{"formula": "CuRh3Y2", "sg": "R-3m, No. 166", "xc": "PBEsol", "lowest optical phonon frequency at Γ (imaginary shown as negative) [cm⁻¹]": 70.04, "phonon-limited basal-plane resistivity at 300 K [micro-ohm cm]": 27.68, "c-axis resistivity due to electron-phonon scattering at 300 K [micro-ohm cm]": 27.02, "λ_ep": 0.374, "electron mean free path λ (300 K) [nm]": 4.523}
{"formula": "BaZnCd3", "sg": "I4mm", "case": "on the lattice of BaZnIn3", "xc": "HSE06", "lowest optical phonon frequency at Γ (imaginary shown as negative) [cm⁻¹]": 52.87}
{"formula": "SnMg2SiP4", "sg": "I-4, No. 82", "xc": "PET-OMAD-S (machine-learned potential)", "S-wave velocity of the polycrystalline material [km s⁻¹]": 3.157, "θ_D^el [K]": 371.1}
{"formula": "Mo3SnSe8", "sg": "R-3, No. 148", "xc": "PBEsol+SOC", "mean density of states in a window of roughly ±0.4 eV centred on E_F [states/eV per atom]": 0.651, "maximum local spin moment [Bohr magnetons]": 1.079, "largest orbital moment magnitude on any atom [Bohr magnetons]": 0.008}
{"formula": "SnGe2SeTeS", "sg": "Cm, No. 8", "xc": "HSE06", "remark": "doubtful: it relaxed to a cell whose proportions differ from the given one's by over 8%", "calculated VBM–CBM gap [eV]": 0.40}
{"formula": "orthorhombic ScLaO3", "case": "(001) biaxial strain, ε = -0.8%", "xc": "PBEsol", "low-frequency dielectric constant": 30.6, "experiment": "unstrained ScLaO3 (Pnma): static permittivity = 30 (298 K)"}
{"formula": "TlNaSeS2", "sg": "Cc, No. 9", "xc": "PET-MAD-S 1.6 (machine-learned potential)", "θ_D^el [K]": 159.7}
{"formula": "ScSi", "sg": "Pnma", "xc": "r2SCAN-L", "average volume per atom [A^3/atom]": 17.9}
{"formula": "Al4RhCaSi2", "sg": "P4/mmm, No. 123", "xc": "HSE06", "calculated VBM–CBM gap [eV]": 0.00}
{"formula": "NiCu3La6", "sg": "Amm2, No. 38", "case": "uniaxial [010] strain of +1%", "xc": "r2SCAN", "average volume per atom [A^3/atom]": 26.8}
{"formula": "antiperovskite SnCa3O", "sg": "Pm-3m, No. 221", "case": "uniaxial [111] strain of -1.5%", "xc": "r2SCAN+SOC", "average volume per atom [A^3/atom]": 22.3, "experiment": "unstrained SnCa3O (Pm-3m): volume = 22.59 Å³/atom (diffraction)"}
{"formula": "Al2In3AsSb4", "sg": "R3m, No. 160", "case": "under 2 GPa", "xc": "HSE12", "calculated minimum vertical band gap [eV]": 0.647}
{"formula": "AlInNSb", "sg": "R3m, No. 160", "xc": "LDA", "remark": "doubtful: it includes the strain energy of another functional's geometry", "formation enthalpy [eV per atom]": -0.14}
{"formula": "cubic Na3SbS4", "xc": "M05-2X", "calculated VBM–CBM gap [eV]": 5.69}
{"formula": "RePbF6", "sg": "R-3, No. 148", "xc": "MACE-MPA-0 (machine-learned potential)", "lowest optical phonon frequency at Γ (imaginary shown as negative) [cm⁻¹]": 43.58}
{"formula": "TiRh2Ge2", "sg": "I4/mmm", "case": "+1% biaxial strain in the (001) plane", "xc": "r2SCAN+rVV10", "mean density of states in a window of roughly ±0.2 eV centred on E_F [states/eV per atom]": 0.567}
{"formula": "ThTeF2", "sg": "Pmmn, No. 59", "xc": "PBEsol", "remark": "doubtful", "mean electronic dielectric constant ε_∞": 8.025, "long-wavelength refractive index n_∞ averaged over polarisation directions": 2.833}
{"formula": "zinc-blende GaN", "sg": "F-43m, No. 216", "case": "(110) biaxial strain, ε = +2.4%", "xc": "GFN1-xTB (tight binding)", "E_strained − E_unstrained [meV atom⁻¹]": 8.925, "⟨σ_∥⟩ (tension positive) [GPa]": 4.443}
{"formula": "ZnCaNa2F6", "sg": "Fm-3m, No. 225", "xc": "PBEsol", "remark": "without LO-TO splitting", "highest-frequency Γ mode without LO–TO splitting [cm⁻¹]": 541}
{"formula": "Al2InP2Sb", "sg": "I-4m2, No. 119", "case": "under 8 GPa", "xc": "r2SCANh", "calculated VBM–CBM gap [eV]": 1.62}
{"formula": "Bi4Pb2ZnHg", "sg": "I-4, No. 82", "xc": "vdW-DF3-opt2", "average volume per atom [A^3/atom]": 38.1}
{"formula": "AlInP2", "sg": "P-4m2, No. 115", "case": "(100) biaxial strain, ε = -3%", "xc": "r2SCANh", "calculated VBM–CBM gap [eV]": 1.77, "experiment": "Al0.5In0.5P (alloy, F-43m): smallest direct gap = 2.69 eV (film, 5 K)"}
{"formula": "Ag2Ge4Sb5As", "sg": "Cm, No. 8", "xc": "SevenNet-0 (machine-learned potential)", "remark": "without LO-TO splitting", "highest-frequency Γ mode without LO–TO splitting [cm⁻¹]": 210}
{"formula": "Ru3Zr5", "sg": "P4/mmm, No. 123", "case": "uniaxial [110] strain of -0.75%", "xc": "PBEsol", "lowest optical phonon frequency at Γ (imaginary shown as negative) [cm⁻¹]": 62.17}